First-principles data

Formula & Space group & Case & Theory & Calculated band gap E$_{g}$ [eV] & experiment \\
\hline
antiperovskite La3InO & Pm-3m & - & r2SCAN+rVV10 & 0.00 & band gap = 0 eV (perovskite, a metal, no gap) \\
tetragonal Ir$_{2}$Re & I4/mmm & - & PBE & 0.00 & - \\
SrZnO2 & Pnma & - & HSE06 & 3.90 & SrZnO2 (Pnma): band gap = 3.95 eV (nanostructure, optical absorption edge) \\
trigonal Cs$_{9}$Sb$_{2}$I$_{3}$ & P$\bar{3}$m1 & - & HSE06 & 0.25 & - \\
BaCCl & C2/m & - & r²SCAN & 4.03 & - \\
tetragonal InCuSiTe$_{4}$ & I$\bar{4}$ & - & HSE06 & 1.75 & - \\
tetragonal GdSbO$_{2}$Br$_{2}$ & P4mm & - & r2SCAN+rVV10 & 1.94 & - \\
trigonal ZnSe (zinc selenide) & P$\bar{3}$m1 & - & DD-RSH-CAM with spin-orbit coupling & 3.15 & ZnSe (zincblende, F-43m): band gap = 2.67 eV \\
monoclinic TiOBr$_{2}$ (titanyl bromide) & C2 & - & DD-r2SCANH with spin-orbit coupling & 2.89 & - \\
trigonal Ti$_{5}$Si$_{2}$C$_{4}$ & P$\bar{3}$m1 & no spin & r²SCAN & 0.00 & - \\
tetragonal Na$_{3}$VS$_{4}$ (sodium tetrathiovanadate) & P$\bar{4}$2$_{1}$c & - & r²SCAN & 1.31 & - \\
ThRhZn & Pnma & - & r²SCAN & 0.00 & - \\